According to DFT-PBEsol, InPtSr [P213, No. 198] has a Poisson's ratio (Hill average) of 0.386, a longitudinal speed of sound in a polycrystal of 2.987 km/s, a transverse speed of sound in a polycrystal of 1.288 km/s and an elastic Debye temperature of 142.2 K.
According to DFT-r2SCAN, BiSrO3 [R-3, No. 148] has an elastic constant C44 of 27.27 GPa, a Poisson's ratio (Hill average) of 0.349, a longitudinal speed of sound in a polycrystal of 4.759 km/s, a transverse speed of sound in a polycrystal of 2.292 km/s and an elastic Debye temperature of 306.1 K.
According to DFT (LDA), a germanium-for-tin substitution in SnNbTi2 [P42/mmc, No. 131] (substitution level 1/8) (remark: doubtful: it includes the strain energy of another functional's geometry) has a substitution energy of -0.51 eV.
According to DFT-PBEsol, a neutral As vacancy in CdSnAs2 [P-4m2] (32-atom cell, from the pure elements) (remark: doubtful) has a defect formation energy of 1.32 eV.
According to r2SCAN+D3(BJ), a bismuth-for-platinum substitution in 1T-PtSe2 (substitution level 1/9) has a lattice constant a of 3.739 Å, a lattice constant c of 5.549 Å, a mean distance from the doped site to its 6 nearest neighbours of 2.777 Å and a change in volume per atom of 6.546 %.
According to DFT-PBEsol, a neutral aluminum-site vacancy (site 4 of 5) in Al5GaP2As4 [P3m1, No. 156] (48-atom host supercell) (remark: doubtful: the moment doesn't fit the electron count, so bands are partly filled on this k-mesh) has a theoretical widest gap near the Fermi level of 0.882 eV and a theoretical gap between filled and empty levels of 0.000 eV.
According to r2SCAN+D3(BJ), RhSrGe2Si [I4mm, No. 107] has a density of states within about 0.4 eV of the Fermi level of 0.356 states/eV per atom.
At the BLYP level, a (010)-oriented AgLaBaS3 surface [P21/m, No. 11] (8.5 Å slab) shows a theoretical band gap of 1.99 eV.
At the HSE03 level, a bismuth-for-chromium substitution in Cr2Ta [Fd-3m, No. 227] (substitution level 1/16) shows a density of states within about 0.4 eV of the Fermi level of 0.636 states/eV per atom.
At the DFT-HSE06 level, a (010)-oriented GaRu2V2 surface [Cmcm, No. 63] (10.6 Å slab) shows a density of states within about 0.2 eV of the Fermi level of 0.595 states/eV per atom.
At the r2SCAN+rVV10 level, a neutral titanium-on-nickel antisite in AlNi2Ti [P63/mmc, No. 194] (relative to the pure elements, supercell of 32 atoms) shows a defect formation energy of 2.08 eV.
At the r2SCAN+SOC level, U3LaAs4 [Pm-3m, No. 221] (remark: doubtful: the cells may be in different spin or electronic states, so their differences needn't come from the stated change) shows a net moment of 0.90 μB per atom.
At the DFT-PBEsol level, Ni substituting for Sn in Cd2SnO4 [Pbam] (1 in 4) shows a substitution energy of 3.54 eV.
According to WC, Co3Ag [P-6m2] has a density of states within about 0.2 eV of the Fermi level of 0.976 states/eV per atom, a mean Fermi velocity of 2.844 10⁵ m/s, a spin polarisation near the Fermi level of -64.58 % and a largest spin moment on one atom of 1.623 μB.
At the optB88-vdW level, a (001)-oriented SnGe3 surface [Cmcm, No. 63] (hydrogen-terminated film, 8.3 Å thick) shows a surface energy relative to the bulk and H2 molecules of 0.384 J/m².
At the PET-OMat-S (machine-learned potential) level, SrLaPt2As2 [P-3m1] shows an energy of formation of -1.17 eV per atom.
According to DFT-PBEsol, NiPd3PtFe5 [P4mm, No. 99] has a density of states within about 0.2 eV of the Fermi level of 0.691 states/eV per atom, a spin polarisation near the Fermi level of -53.64 %, a shear modulus (Hill average) of 97.33 GPa, a Young's modulus (Hill average) of 252.3 GPa, an elastic constant C11 of 380.8 GPa and an elastic constant C12 of 80.42 GPa.
At the vdW-DF-cx level, an arsenic-for-sulfur substitution in LaCsS2 [R-3m, No. 166] (substitution level 1/14) shows a net spin moment of the cell of 0.999 μB and a largest spin moment on one atom of 0.305 μB.
According to DFT-PBEsol, NaLiPb2S3 [Cm] has a mean electron mass of 0.40 electron masses.
According to DFT-HSE06, BaSbH [P1, No. 1] has a theoretical widest gap near the Fermi level of 1.014 eV and a theoretical gap between filled and empty levels of 1.014 eV.
At the DFT-r2SCAN level, an antimony-for-iron substitution in Pt3Fe [P4/mmm, No. 123] (substitution level 1/8) shows a density of states within about 0.4 eV of the Fermi level of 0.694 states/eV per atom, a spin polarisation near the Fermi level of -3.08 %, a net spin moment of the cell of 5.508 μB and a largest spin moment on one atom of 3.645 μB.
According to DFT (LDA), a neutral lutetium-site vacancy in LuSi2NbO8 [I-4, No. 82] (relative to the pure elements, supercell of 60 atoms) (remark: doubtful: it includes the strain energy of another functional's geometry) has a defect formation energy of 15.67 eV.
At the PET-OMAD-S (machine-learned potential) level, a neutral platinum-on-aluminum antisite in AlPd2Pt [Fmmm, No. 69] (relative to the pure elements, supercell of 32 atoms) (remark: doubtful) shows a defect formation energy of 2.90 eV.
In the lab, undoped GaAgO2 (Pna21) shows a band gap of 2.19 eV (powder). According to DFT-HSE06, a phosphorus-for-oxygen substitution (3-fold site) in β-GaAgO2 (substitution level 1/16) has a theoretical widest gap near the Fermi level of 0.952 eV, a theoretical gap between filled and empty levels of 0.952 eV, a net spin moment of the cell of 1 μB and a largest spin moment on one atom of 0.293 μB.